{"compound": "Sn2MoTe5", "space_group": "P-1", "method": "r²SCAN+rVV10", "formation energy from the elements [eV/atom]": -0.23}
{"compound": "AgHf2O3(BO3)", "space_group": "P321", "method": "DFT (r2SCAN)", "average volume per atom [Å3/atom]": 11.8}
{"compound": "SrV3In5", "space_group": "P4/nmm", "method": "DFT (r2SCAN)", "average volume per atom [Å3/atom]": 25.0}
{"compound": "FeCN3H6S2", "space_group": "P-1", "method": "derived from the RPA on the spins' coupling (on r²SCAN+U's orbitals)", "energy gain of the best antiparallel spin arrangement over parallel alignment in the random phase approximation [meV per magnetic atom]": 563}
{"compound": "NaBiCu2F8", "space_group": "I422", "method": "r²SCAN+U", "elastic shear modulus [GPa]": 26, "Young's modulus (Y) [GPa]": 70}
{"compound": "SnSiO4", "space_group": "P2_1", "method": "r²SCAN+rVV10", "formation energy from the elements [eV/atom]": -2.39}
{"compound": "NaMnAs", "space_group": "P4/nmm", "observed": "density = 4.09 g/cm³ (Cu2Sb type, measured density)", "method": "DFT (r2SCAN)", "D_calc [g/cc]": 4.13, "energy of cohesion [eV/atom]": 3.07}
{"compound": "KYS2", "space_group": "I4_1/amd", "observed": "KYS2 (R-3m): band gap = 4.01 eV (doped, band edge in photoluminescence excitation)", "method": "DFT (r2SCAN)", "calculated energy band gap [eV]": 2.44}
{"compound": "In2HfO5", "space_group": "P-1", "method": "DFT (r2SCAN)", "average volume per atom [Å3/atom]": 12.4}
{"compound": "CuNiF8", "space_group": "C2/c", "method": "hybrid DFT (HSE06)", "calculated Eg^dir [eV]": 1.71}
{"compound": "Mn3AgAsTe2", "space_group": "Imm2", "method": "r²SCAN+rVV10", "D_calc [g/cc]": 5.86, "ΔE vs. competing phases [meV per atom]": 101, "energy of cohesion [eV/atom]": 3.44}
{"compound": "V3Fe3Sn4", "space_group": "Cm", "method": "DFT (r2SCAN)", "D_calc [g/cc]": 7.57, "ΔE vs. competing phases [meV per atom]": 117, "energy of cohesion [eV/atom]": 4.08, "electronic DOS g(EF) [per eV per atom]": 0.39}
{"compound": "GaP3N6", "space_group": "Pna2_1", "method": "r²SCAN+rVV10", "D_calc [g/cc]": 3.71, "ΔE vs. competing phases [meV per atom]": -55, "energy of cohesion [eV/atom]": 4.81}
{"compound": "KFe2Sb2", "space_group": "Cmmm", "method": "DFT (r2SCAN)", "net spin moment [Bohr magnetons per atom]": 0.00}
{"compound": "Nb2Rh2B3", "space_group": "Cm", "method": "DFT (r2SCAN)", "formation energy from the elements [eV/atom]": -0.66}
{"compound": "Zn2Sb2S5", "space_group": "Pnma", "system": "nonmagnetic calculation", "method": "r²SCAN+rVV10", "D_calc [g/cc]": 4.16, "energy of cohesion [eV/atom]": 3.24}
{"compound": "Ta3Mo3C", "space_group": "P4/mmm", "method": "DFT (r2SCAN)", "average volume per atom [Å3/atom]": 15.3}
{"compound": "Ag4WO5", "space_group": "I-4", "method": "hybrid DFT (HSE06)", "formation energy from the elements [eV/atom]": -0.89}
{"compound": "ZrTi3CrMn3Fe4", "space_group": "Pm", "method": "DFT (r2SCAN)", "largest local moment [μ_B]": 2.69, "saturation magnetisation μ_0M_s [T]": 0.73, "absolute spin polarisation at the Fermi level [%]": 15}
{"compound": "MnAlSi", "space_group": "Fdd2", "method": "DFT (r2SCAN)", "largest local moment [μ_B]": 1.69, "saturation magnetisation μ_0M_s [T]": 0.00, "energy of the lowest non-ferromagnetic order relative to the ferromagnetic state [meV per magnetic atom]": -247}
{"compound": "Sn5Ge4", "space_group": "I-4m2", "method": "DFT (r2SCAN)", "net spin moment [Bohr magnetons per atom]": 0.00}
{"compound": "Bi2B9S9", "space_group": "P2/m", "method": "r²SCAN+rVV10", "average volume per atom [Å3/atom]": 16.3}
{"compound": "MoPt3P5", "space_group": "P2_1/c", "method": "r²SCAN+rVV10", "net spin moment [Bohr magnetons per atom]": 0.00}
{"compound": "cupric chloride", "space_group": "I4_1/a", "method": "r²SCAN+U", "remark": "not an altermagnet", "degree of spin polarisation of a current flowing in the best direction [%]": 0.00, "largest altermagnetic band splitting [eV]": 0.00, "average altermagnetic (AM) splitting of opposite-spin bands [eV]": 0.000}